We ran GGA-PBEsol on LaSb<sub>5</sub>O<sub>12</sub> (space group R-3m) (+1% biaxial strain in the (0001) plane) (remark: doubtful) and found that its effective mass of electrons is 1.37 mₑ. We ran WC on 18R-zinc(II) sulfide (space group R3m) and found that its effective mass of electrons is 0.17 mₑ. As measured, ZnS (phase not stated) has an electron mass of 0.28 m_e (300 K). When Lu<sub>2</sub>ScAlO<sub>6</sub> (space group I4/m) is calculated with revPBE, the effective mass of electrons is 0.92 mₑ. When rock-salt zinc(II) oxide (+1.6% biaxial strain in the (001) plane, other dimensions held) is calculated with WC, the effective mass of electrons is 0.17 mₑ. Experimentally, unstrained ZnO (P63mc) has an electron mass of 0.24 mₑ.